Computed values

r²SCAN+rVV10 predicts that InSiS (R-3m) has a shear elastic modulus of 24 GPa and a Young's modulus of 60 GPa. rev-vdW-DF2 gives ditungsten nitride (P6_3/mmc, No. 194) a theoretical density of 17.38 g/cm^3, an E_compound − E_competing phases of 41 meV/atom and a N(E_F) of 0.62 per eV per atom. Measurements on W2N (cubic, Fm-3m) find a density of 17.7 g/cm³. r2SCAN predicts that Sn5Co2La4 (C2/m, No. 12) has a theoretical density of 7.13 g/cm^3, an E_compound − E_competing phases of 52 meV/atom, a cohesive energy (E_coh) of 4.43 eV/atom and a N(E_F) of 0.34 per eV per atom. r²SCAN, from the optical spectrum gives Nb8V (I4/mmm) a ħω_p (Drude) of 5.78 eV. r2SCAN predicts that LiAlO2 (P41212) has a mean atomic volume of 10.4 Å³/atom. In experiments on LiAlO2 (P41212), the volume is 10.52 Å³/atom (diffraction). r2SCAN gives WZnN2 (P6_3/mmc, No. 194) a shear elastic modulus of 126 GPa and a Young's modulus of 330 GPa. r2SCAN predicts that AlZnAsSe (Pmn2_1, No. 31) (temperature: 300) has a phonon thermal conductivity κ_ph in the direction where it is highest, from the Boltzmann equation with r2SCAN at 300 K of 16.07 W m⁻¹ K⁻¹, an average lattice thermal conductivity κ_L at 300 K without isotope scattering (Boltzmann transport equation, r2SCAN) of 15.63 W m⁻¹ K⁻¹, a relative weight of four-phonon processes in the scattering of heat-conducting phonons at 300 K (r2SCAN Boltzmann transport) of 10.5 %, a phonon mean free path at which the normalized cumulative κ_L reaches 0.5 (BTE with r2SCAN, T = 300 K) of 166.7 nm, a BTE-calculated LTC along the a axis at 300 K using r2SCAN of 16.07 W m⁻¹ K⁻¹ and a b-axis lattice thermal conductivity at 300 K from the Boltzmann transport equation with r2SCAN of 14.39 W m⁻¹ K⁻¹. HSE06 gives MgSb2Te4 (R-3m, No. 166) a calculated E_gap of 0.60 eV. r2SCAN gives Au2Pd8Ge (P4/mmm, No. 123) a mean atomic volume of 15.8 Å³/atom. r²SCAN+rVV10 gives AlCdCuS3 (Cm, No. 8) an E_form of -0.88 eV/atom. HSE06 predicts that monticellite (CaMgSiO4) (Pnma) has a mean atomic volume of 12.2 Å³/atom. In experiments on it, the volume is 12.20 Å³/atom (diffraction). r²SCAN+rVV10 gives magnesium thiogallate (I-4, No. 82) (temperature: 300) a phonon thermal conductivity κ_ph in the direction where it is highest, from the Boltzmann equation with r2SCAN at 300 K of 13.00 W m⁻¹ K⁻¹, an average lattice thermal conductivity κ_L at 300 K without isotope scattering (Boltzmann transport equation, r2SCAN) of 10.34 W m⁻¹ K⁻¹, a relative weight of four-phonon processes in the scattering of heat-conducting phonons at 300 K (r2SCAN Boltzmann transport) of 7.0 %, a phonon mean free path at which the normalized cumulative κ_L reaches 0.5 (BTE with r2SCAN, T = 300 K) of 85.4 nm, a BTE-calculated LTC along the a axis at 300 K using r2SCAN of 8.76 W m⁻¹ K⁻¹ and a b-axis lattice thermal conductivity at 300 K from the Boltzmann transport equation with r2SCAN of 8.76 W m⁻¹ K⁻¹. strained cells' stresses (r²SCAN+rVV10) predicts that NbI2Br2 (Immm, No. 71) has a longitudinal elastic constant supplied to AMSET of 33 GPa. HSE06 gives ZnAgCl3 (C2/c, No. 15) a calculated E_g^dir of 3.81 eV and a bandgap calculated with spin–orbit coupling (SOC) of 3.74 eV. r2SCAN gives InNaGeSe4 (I-4, No. 82) a bulk modulus B of 20 GPa. r²SCAN+rVV10 gives MnCa4S5 (I-4, No. 82) (remark: the magnetic order is undecided) a magnetization M of 0.50 μB per atom. r2SCAN gives a (321) slab of A15 Nb3Te a surface energy of 1.76 J/m2. AMSET without the carriers' screening of phonons (r²SCAN's bands fitted to HSE06's, with spin-orbit coupling) predicts that Al2CuAgS4 (I-42m, No. 121) has a hole mobility at 600 K (AMSET) of 7 cm2/V·s, a peak thermoelectric power factor (PF) for holes calculated with AMSET at 600 K of 9.1 μW/(cm K²), a p-type Seebeck coefficient S (10¹⁹ cm⁻³, 600 K, AMSET) of 495 μV/K, a dimensionless figure of merit at 600 K, optimized over hole concentration, for an assumed phonon thermal conductivity of 0.42, an AMSET hole mobility along the second-best axis at 600 K of 6 cm2/V·s and a 1/τ_POP (holes, pure crystal, 600 K) of 155.7 per ps. r²SCANh gives Mg2Ge2As3P (C2, No. 5) a calculated E_g^dir of 1.97 eV, a bandgap calculated with spin–orbit coupling (SOC) of 1.93 eV, a theoretical density of 3.92 g/cm^3 and an E_compound − E_competing phases of 10 meV/atom. r²SCAN+rVV10 gives the (100) surface of La5IrIn2 (Pbam) a surface energy of 0.90 J/m2. perturbation theory (r²SCAN) predicts that Sn3SrSe4 (Pm, No. 6) has an optical dielectric constant (AMSET input) of 13.3. r2SCAN gives Hf2Zn (I4/mmm) an E_form of -0.20 eV/atom. strained cells' stresses (r²SCAN) predicts that InAgBa2O4 (P4/mmm, No. 123) has a longitudinal elastic constant supplied to AMSET of 125 GPa. r2SCAN gives a (10-13) slab of PtMn3 (P6_3/mmc, No. 194) a surface energy of 1.74 J/m2.